When monoclinic Pb$_3$SnSe$_4$ (space group C2/m, monoclinic) (at 1 GPa) is calculated with GFN1-xTB (tight binding), the volume per atom is 24.7 Å³ per atom.
When tetragonal LuNb$_2$Al$_4$ (space group I4/mmm, tetragonal) (+1% biaxial strain in the (001) plane) is calculated with HSE06, the computed band gap E$_g$ is 0.00 eV.
We ran PBEsol on tetragonal La$_2$Ir$_3$RhGe$_4$ (space group P-4m2, tetragonal) (at 5 GPa) and found that its 589 nm reflectivity is 50.14 %, its index of refraction n for 589 nm light is 2.715, its imaginary part of the refractive index at 589 nm is 2.825, its index of refraction n for 193 nm light is 2.098 and its imaginary part of the refractive index at 193 nm is 2.127.
We ran PBEsol on PbTe (space group P63/mmc) (started as wurtzite) and found that its volume per atom is 41.5 Å³ per atom. Experimentally, PbTe (Fm-3m) has a volume of 33.60 Å³/atom (diffraction).
We ran SevenNet-l3i5+D3(BJ) (machine-learned potential) on monoclinic Rb$_2$LaYO$_4$ (space group P2/m, monoclinic) and found that its volume per atom is 18.3 Å³ per atom.
We ran HSE06 on orthorhombic Sn$_2$Ge$_3$Se$_2$Te$_3$ (space group Imm2, orthorhombic) (-1.5% uniaxial strain along [001]) and found that its computed direct gap E$_g$,dir is 0.269 eV, its strain energy E$_s$ is 0.601 meV per atom and its σ (uniaxial, tension positive) is -0.462 GPa.
We ran HSE06 on orthorhombic MgLa$_2$O$_4$ (space group Cmce, orthorhombic) and found that its computed band gap E$_g$ is 4.89 eV.
When CsLaSTe (space group R3m) (-2.4% biaxial strain in the (0001) plane) is calculated with r2SCAN, the computed direct gap E$_g$,dir is 2.211 eV.
We ran EAM (force field) on orthorhombic CoNi$_4$Cu$_3$ (space group Cmmm, orthorhombic) and found that its frequency of the lowest Γ-point optical mode (negative values denote imaginary frequencies) is 125.6 cm^-1.
We ran HSE06 on LiNbO3-type zinc metatitanate and found that its total energy with respect to the R-3 configuration with 25% unlike-atom pairs is 27.86 meV per atom.
We ran MACE-MPA-0 (machine-learned potential) on tetragonal Mg$_2$SnSiN$_4$ (space group I-4, tetragonal) (+2% uniaxial strain along [001]) and found that its volume per atom is 12.7 Å³ per atom.
When Sn4AlC2Se (space group P-6m2) is calculated with PBEsol, the density of states N(E) averaged over approximately E$_F$ ± 0.2 eV is 0.310 states/eV per atom.
When tetragonal Sc$_6$AlGaO (space group P4/nmm, tetragonal) is calculated with PBEsol, the density of states N(E) averaged over approximately E$_F$ ± 0.4 eV is 0.957 states/eV per atom, the G$_{VRH}$ is 51.59 GPa, the VRH Young's modulus is 128.9 GPa, the largest normal-mode wavenumber at the simulation cell's Brillouin-zone center is 466.3 cm^-1, the energy per atom referenced to the F-43m atomic arrangement is -0.321 meV per atom and the Poisson's ratio (Hill) is 0.249.
When tetragonal Ca$_5$Au$_4$Cd (space group P4/mmm, tetragonal) is calculated with LDA (remark: doubtful: it includes the strain energy of another functional's geometry), the ΔH$_f$ is -0.69 eV per atom.
When Mg2CdZnS4 (space group Cm) (at 3 GPa) is calculated with r2SCAN, the electron effective mass m* is 0.22 m₀.
We ran SevenNet-0+D3(BJ) (machine-learned potential) on cubic lithium hexafluoroplatinate(IV) (space group Fm-3m, cubic) and found that its volume per atom is 13.2 Å³ per atom. Measurements on Li2PtF6 (P21/c) find a volume of 11.02 Å³/atom (diffraction).